crystal; space group; functional; ΔH_f [eV/atom]; measured
MgPb4S2Se3; Immm, No. 71; r2SCAN meta-GGA; -0.8; -
β-NaS; -; GGA-PBEsol; -0.9; formation enthalpy -398 kJ/mol for Na2S2 (powder, 298.15 K, experimental value quoted from the National Bureau of Standards tables)
Hf2GeS4Se2; Cm; rVV10; -1.1; -
PdPt3; Pm-3m, No. 221; r2SCAN+SOC; 0.0; -
NbMoS3Se; P3m1; r2SCAN+rVV10; -1.1; -
Sn4Zn2SeTe5; P3m1; GGA-PBEsol; -0.2; -
Na2CdZn3AlGaTe8; P1; DFT-LDA; -0.5; -
infinite-layer CaCuO2; -; r2SCAN meta-GGA; -2.0; -
BrCuK2; Cmcm, No. 63; GGA-PBEsol; -0.7; -
MgRb2Se4Zn2; C2/m, No. 12; r2SCAN-L; -1.1; -
AgLiIn2Se4; I-4; WC; -0.6; -
Al3LaZn; I-4m2, No. 119; HSE06 hybrid DFT; -0.5; -